DFT results

GGA-PBE run on CuTaS₃ (Pnma, orthorhombic) finished: calculated minimum direct band gap = 0.44 eV; vs experimental value: band gap = 1.24 eV (photoluminescence)
r²SCAN run on Hf₅Ir₃ (P6₃/mcm, hexagonal) finished: average volume per atom = 18.8 Å^3/atom
r²SCAN run on Zr₅Al₃B (P6₃/mcm, hexagonal) finished: density ρ = 5.34 g/cm^3, decomposition energy ΔEd (compound minus competing phases) = 59 meV/atom, cohesive energy per atom = 5.56 eV per atom, Fermi-level density of states = 0.70 per eV per atom
r²SCAN run on CaCu₂Sn₂ (C2/m, monoclinic) finished: density ρ = 6.37 g/cm^3, decomposition energy ΔEd (compound minus competing phases) = -11 meV/atom, cohesive energy per atom = 3.62 eV per atom, Fermi-level density of states = 0.34 per eV per atom
r²SCAN with independent particles and HSE06's gap, at 589 nm run on BaHg(CO₃)₂ (P2₁/c, monoclinic), gap: HSE06, wavelength: 589, thickness: 500 finished: refractive index at 589 nm (for photon energies below the direct gap) = 1.71, birefringence at 589 nm (if below the direct band gap) = 0.261
HSE run on Zn₂Ru₅Se₁₀S₂ (Pca2₁, orthorhombic) finished: calculated minimum direct band gap = 1.27 eV
r²SCAN run on K2AgInF6 (R-3) finished: density ρ = 4.14 g/cm^3, decomposition energy ΔEd (compound minus competing phases) = 11 meV/atom, cohesive energy per atom = 3.83 eV per atom
r²SCAN+rVV10 run on Cs₂SrCaBr₆ (Fm-3m, cubic) finished: net spin moment = 0.00 μ_B/atom
r²SCAN+rVV10 run on Tl₃Bi₂O₄Cl₃ (P4/mmm, tetragonal) finished: formation energy from the elements = -1.25 eV per atom
DD-r²SCANH with spin-orbit coupling run on Cs₆PtSeI₂ (P4mm, tetragonal) finished: Eg^dir − Eg (DD-r2SCANH) = 0.04 eV
r²SCAN+U run on MnCrWO₆ (P4₂nm, tetragonal) finished: spin polarisation of the current along its most favourable direction = 0.0 %, largest altermagnetic splitting between spin-up and spin-down bands = 0.00 eV, average altermagnetic spin splitting = 0.000 eV, stabilization energy of the best altermagnetic state over the best non-altermagnetic state = -6.9 meV per magnetic atom
r²SCAN run on Lu₂HfO₅ (Cc, monoclinic) finished: bulk elastic modulus = 168 GPa